{"formula": "Ta3AlC2 MAX phase", "case": "-1% (0001) biaxial strain", "xc": "PBE", "a-axis lattice constant [angstrom]": 3.070, "unit-cell edge length c [angstrom]": 19.41, "theoretical density [g/cc]": 12.45, "avg. NN distance rNN [angstrom]": 2.303, "shortest Ta–X distance (X in the first shell) [angstrom]": 2.185, "longest Ta–neighbour distance in the first coordination sphere [angstrom]": 2.213, "measured": "unstrained Ta3AlC2 (P63/mmc): a = 3.09, c = 19.135 Å (293 K, diffraction), density 12.2 g/cm³ (theoretical density from lattice parameters)"}
{"formula": "Na6MnO4", "sg": "P6_3mc", "xc": "PBE+U", "a-axis lattice constant [angstrom]": 7.769, "unit-cell edge length c [angstrom]": 5.969}
{"formula": "Ni2In-type Mn2Sn", "sg": "P63/mmc", "case": "+1% uniaxial strain along [1-100]", "xc": "PBE", "a-axis lattice constant [angstrom]": 4.523, "theoretical density [g/cc]": 7.898, "shortest Mn–X distance (X in the first shell) [angstrom]": 2.600, "longest Mn–neighbour distance in the first coordination sphere [angstrom]": 2.974, "average strain perpendicular to the loading direction [%]": -0.309, "measured": "unstrained Mn2Sn (filled NiAs (B8) type, P63/mmc): a = 4.351, c = 5.497 Å (Sn-saturated at 450 C, off-stoichiometric, X-ray diffraction)"}
{"formula": "BiPd", "sg": "P6_3/mmc", "xc": "PBEsol", "a-axis lattice constant [angstrom]": 4.253, "unit-cell edge length c [angstrom]": 5.648, "theoretical density [g/cc]": 11.84, "avg. NN distance rNN [angstrom]": 2.828, "measured": "a = 4.23, c = 5.69 Å (sobolevskite), density 11.88 g/cm³ (sobolevskite, X-ray density)"}
{"formula": "Pb5SnS4Se2", "sg": "P1", "case": "-0.5% (001) biaxial strain", "xc": "PBEsol", "a-axis lattice constant [angstrom]": 4.180, "b-axis length [angstrom]": 8.362, "unit-cell edge length c [angstrom]": 9.393, "theoretical density [g/cc]": 7.676, "avg. NN distance rNN [angstrom]": 2.916, "out-of-plane strain normal to (001) [%]": 0.068}
{"formula": "La2TeO6", "sg": "R-3", "xc": "PBEsol", "a-axis lattice constant [angstrom]": 5.813, "unit-cell edge length c [angstrom]": 13.11, "theoretical density [g/cc]": 6.509, "avg. NN distance rNN [angstrom]": 2.029}
{"formula": "TlIn3SbBi3", "sg": "Amm2", "case": "-1.5% (001) biaxial strain", "xc": "PBE", "a-axis lattice constant [angstrom]": 4.894, "b-axis length [angstrom]": 9.856, "unit-cell edge length c [angstrom]": 10.16, "theoretical density [g/cc]": 8.794, "avg. NN distance rNN [angstrom]": 3.155, "shortest Sb–X distance (X in the first shell) [angstrom]": 3.178}
{"formula": "Zr3Mn2Si3", "sg": "Amm2", "xc": "PBE", "a-axis lattice constant [angstrom]": 5.584, "b-axis length [angstrom]": 12.97, "unit-cell edge length c [angstrom]": 7.747}
{"formula": "wurtzite-derived ZnSiN2", "case": "at p = 20 GPa", "xc": "r²SCAN", "a-axis lattice constant [angstrom]": 5.095, "b-axis length [angstrom]": 6.094, "unit-cell edge length c [angstrom]": 4.903, "theoretical density [g/cc]": 5.301, "avg. NN distance rNN [angstrom]": 1.770, "shortest Zn–X distance (X in the first shell) [angstrom]": 1.968, "measured": "ZnSiN2 (Pna21): a = 5.246, b = 6.28, c = 5.022 Å (powder XRD, on the paper's own axes)"}
{"formula": "ordered In0.375Al0.625P", "sg": "Cm", "xc": "PBEsol", "a-axis lattice constant [angstrom]": 26.03, "b-axis length [angstrom]": 3.974, "unit-cell edge length c [angstrom]": 6.876, "theoretical density [g/cc]": 3.408, "avg. NN distance rNN [angstrom]": 2.394, "angle between the a and c axes of the conventional cell [degrees]": 95.02}
{"formula": "Rb2KVF6", "sg": "Fm-3m", "xc": "PBEsol", "a-axis lattice constant [angstrom]": 8.847, "theoretical density [g/cc]": 3.597, "avg. NN distance rNN [angstrom]": 2.235, "measured": "a = 8.855 Å (diffraction), density 3.59 g/cm³ (elpasolite, powder)"}
{"formula": "PtNi3Ge4", "sg": "P4/mmm", "case": "at p = 5 GPa", "xc": "PBEsol", "a-axis lattice constant [angstrom]": 2.932, "theoretical density [g/cc]": 10.63, "avg. NN distance rNN [angstrom]": 2.537, "shortest Ge–X distance (X in the first shell) [angstrom]": 2.499, "longest Ge–neighbour distance in the first coordination sphere [angstrom]": 3.402, "(V − V0)/V0 [%]": -2.993}
{"formula": "GeTiO4", "sg": "P312", "case": "+1% biaxial strain in the (0001) plane", "xc": "r²SCAN", "a-axis lattice constant [angstrom]": 5.629, "unit-cell edge length c [angstrom]": 9.391, "theoretical density [g/cc]": 2.377, "avg. NN distance rNN [angstrom]": 1.752, "shortest Ge–X distance (X in the first shell) [angstrom]": 1.721, "longest Ge–neighbour distance in the first coordination sphere [angstrom]": 1.739}
{"formula": "ordered WSe1.5Te0.5", "sg": "Pmn2_1", "xc": "PBE+D3(BJ)", "a-axis lattice constant [angstrom]": 3.333, "b-axis length [angstrom]": 13.16, "unit-cell edge length c [angstrom]": 5.761, "theoretical density [g/cc]": 9.625, "avg. NN distance rNN [angstrom]": 2.568}
{"formula": "Ti2NbN3", "sg": "P-3m1", "case": "+2.4% (0001) biaxial strain", "xc": "PBEsol", "a-axis lattice constant [angstrom]": 3.080, "unit-cell edge length c [angstrom]": 7.285, "theoretical density [g/cc]": 6.399, "avg. NN distance rNN [angstrom]": 2.139, "shortest N–X distance (X in the first shell) [angstrom]": 2.124, "longest N–neighbour distance in the first coordination sphere [angstrom]": 2.194}
{"formula": "Tl", "sg": "P63/mmc", "case": "-0.5% biaxial strain in the (0001) plane", "xc": "PBE", "a-axis lattice constant [angstrom]": 3.599, "longest Tl–neighbour distance in the first coordination sphere [angstrom]": 3.599, "measured": "unstrained Tl (hex, P63/mmc): a = 3.46 Å"}
{"formula": "SnSi4Ge5", "sg": "I-4m2", "case": "-0.5% uniaxial strain along [110]", "xc": "PBEsol", "a-axis lattice constant [angstrom]": 3.987, "unit-cell edge length c [angstrom]": 28.30, "theoretical density [g/cc]": 4.387, "avg. NN distance rNN [angstrom]": 2.427, "shortest Sn–X distance (X in the first shell) [angstrom]": 2.580, "longest Sn–neighbour distance in the first coordination sphere [angstrom]": 2.580}
{"formula": "La2YAl3O9", "sg": "Cmmm", "case": "at p = 3 GPa", "xc": "PBEsol", "a-axis lattice constant [angstrom]": 5.269, "b-axis length [angstrom]": 15.79, "unit-cell edge length c [angstrom]": 3.722, "theoretical density [g/cc]": 6.346, "avg. NN distance rNN [angstrom]": 2.007}
{"formula": "Ag2Tl2AsCl", "sg": "Pmn2_1", "case": "uniaxially strained by +1% along [001]", "xc": "PBE", "a-axis lattice constant [angstrom]": 4.509, "b-axis length [angstrom]": 9.219, "unit-cell edge length c [angstrom]": 8.374, "theoretical density [g/cc]": 7.011, "avg. NN distance rNN [angstrom]": 2.692, "shortest Ag–X distance (X in the first shell) [angstrom]": 2.436}
{"formula": "hcp Ag", "sg": "P6_3/mmc", "case": "+0.75% (0001) biaxial strain", "xc": "PBE", "a-axis lattice constant [angstrom]": 2.955, "unit-cell edge length c [angstrom]": 4.775, "theoretical density [g/cc]": 9.919, "avg. NN distance rNN [angstrom]": 2.934, "shortest Ag–X distance (X in the first shell) [angstrom]": 2.934, "longest Ag–neighbour distance in the first coordination sphere [angstrom]": 2.955, "measured": "unstrained Ag (Fm-3m): density 10.5 g/cm³ (bulk); unstrained Ag (P63/mmc): a = 2.93, c = 4.79 Å (diffraction)"}
{"formula": "Ba2ZrSnO6", "sg": "Fm-3m", "case": "at 5 GPa", "xc": "PBE", "a-axis lattice constant [angstrom]": 8.303, "theoretical density [g/cc]": 6.736, "avg. NN distance rNN [angstrom]": 2.243, "average Sn-site bond length (6 nearest neighbors) [angstrom]": 2.068}
{"formula": "MoSnS2Te2", "sg": "P-6m2", "case": "at 3 GPa", "xc": "rev-vdW-DF2", "a-axis lattice constant [angstrom]": 3.542, "unit-cell edge length c [angstrom]": 12.28, "theoretical density [g/cc]": 6.649, "avg. NN distance rNN [angstrom]": 2.669, "shortest Mo–X distance (X in the first shell) [angstrom]": 2.722, "longest Mo–neighbour distance in the first coordination sphere [angstrom]": 2.722}
{"formula": "Pb2SnS2Se", "sg": "Imm2", "case": "uniaxially strained by +2% along [100]", "xc": "PBEsol", "a-axis lattice constant [angstrom]": 4.253, "b-axis length [angstrom]": 5.916, "unit-cell edge length c [angstrom]": 12.39, "theoretical density [g/cc]": 7.205, "avg. NN distance rNN [angstrom]": 2.925, "shortest Pb–X distance (X in the first shell) [angstrom]": 2.926}
{"formula": "In2PAs", "sg": "P3m1", "xc": "PBE", "a-axis lattice constant [angstrom]": 4.285, "unit-cell edge length c [angstrom]": 7.045, "theoretical density [g/cc]": 4.973, "avg. NN distance rNN [angstrom]": 2.610}
{"formula": "SbNbTe4", "sg": "P-6m2", "case": "uniaxially strained by +1.2% along [1-100]", "xc": "PBE+D3(BJ)", "a-axis lattice constant [angstrom]": 3.704, "unit-cell edge length c [angstrom]": 14.12, "theoretical density [g/cc]": 7.244, "avg. NN distance rNN [angstrom]": 2.907, "shortest Nb–X distance (X in the first shell) [angstrom]": 2.796, "longest Nb–neighbour distance in the first coordination sphere [angstrom]": 2.807}
{"formula": "TaTiO4", "sg": "Cmmm", "case": "+0.75% biaxial strain in the (100) plane", "xc": "PBE", "a-axis lattice constant [angstrom]": 6.659, "b-axis length [angstrom]": 6.865, "unit-cell edge length c [angstrom]": 3.045, "theoretical density [g/cc]": 6.986, "avg. NN distance rNN [angstrom]": 2.021, "shortest Ta–X distance (X in the first shell) [angstrom]": 2.011}
{"formula": "K2Au3", "sg": "Immm", "case": "+1.2% (001) biaxial strain", "xc": "r²SCAN", "a-axis lattice constant [angstrom]": 4.963, "b-axis length [angstrom]": 5.565, "unit-cell edge length c [angstrom]": 9.952, "theoretical density [g/cc]": 8.085, "avg. NN distance rNN [angstrom]": 3.010, "shortest K–X distance (X in the first shell) [angstrom]": 3.355, "measured": "K2Au3 (Immm): a = 4.875, b = 5.545, c = 10.004 Å (diffraction, on the paper's own axes)"}
{"formula": "CdInAlO4", "sg": "R3m", "xc": "PBE", "a-axis lattice constant [angstrom]": 3.362, "unit-cell edge length c [angstrom]": 27.27, "theoretical density [g/cc]": 5.940, "avg. NN distance rNN [angstrom]": 2.018, "shortest O–X distance (X in the first shell) [angstrom]": 1.857, "longest O–neighbour distance in the first coordination sphere [angstrom]": 2.238}
{"formula": "TiZrO4", "sg": "P-4m2", "case": "at 3 GPa", "xc": "PBEsol", "a-axis lattice constant [angstrom]": 3.467, "unit-cell edge length c [angstrom]": 5.103, "theoretical density [g/cc]": 5.498, "avg. NN distance rNN [angstrom]": 1.981, "average Ti-site bond length (4 nearest neighbors) [angstrom]": 1.952, "measured": "TiZrO4 (orthorhombic, Pbcn) at ambient pressure: density 5.15 g/cm³ (theoretical density from unit cell)"}
{"formula": "ordered In0.5Ga0.5P0.5Sb0.5", "sg": "P3m1", "case": "-2% (0001) biaxial strain", "xc": "PBE", "a-axis lattice constant [angstrom]": 4.188, "unit-cell edge length c [angstrom]": 7.242, "theoretical density [g/cc]": 5.092, "avg. NN distance rNN [angstrom]": 2.571, "shortest Sb–X distance (X in the first shell) [angstrom]": 2.698, "longest Sb–neighbour distance in the first coordination sphere [angstrom]": 2.751}
{"formula": "Ag2GeS3", "sg": "Cmc2_1", "xc": "r²SCAN", "a-axis lattice constant [angstrom]": 11.80, "b-axis length [angstrom]": 7.031, "unit-cell edge length c [angstrom]": 6.450, "theoretical density [g/cc]": 4.772, "avg. NN distance rNN [angstrom]": 2.309, "measured": "a = 11.79, b = 7.075, c = 6.342 Å (powder XRD refinement, on the paper's own axes), density 4.828 g/cm³ (orthorhombic, calculated from lattice parameters, X-ray)"}
{"formula": "NaGeVO5", "sg": "C2/c", "xc": "PBE+U", "a-axis lattice constant [angstrom]": 6.731, "b-axis length [angstrom]": 8.849, "unit-cell edge length c [angstrom]": 7.166, "angle between the a and c axes of the conventional cell [degrees]": 114.9}